sulvanite Cu3VS4 was studied in revTPSS (remark: without LO-TO splitting), where its highest-frequency Γ mode without LO–TO splitting equals 444 cm^-1.

rock salt LiH was studied in r2SCAN0 (remark: without LO-TO splitting), where its highest-frequency Γ mode without LO–TO splitting equals 614 cm^-1. In experiments on it, the highest zone-centre phonon is 590.4 cm⁻¹ (zone-centre TO phonon).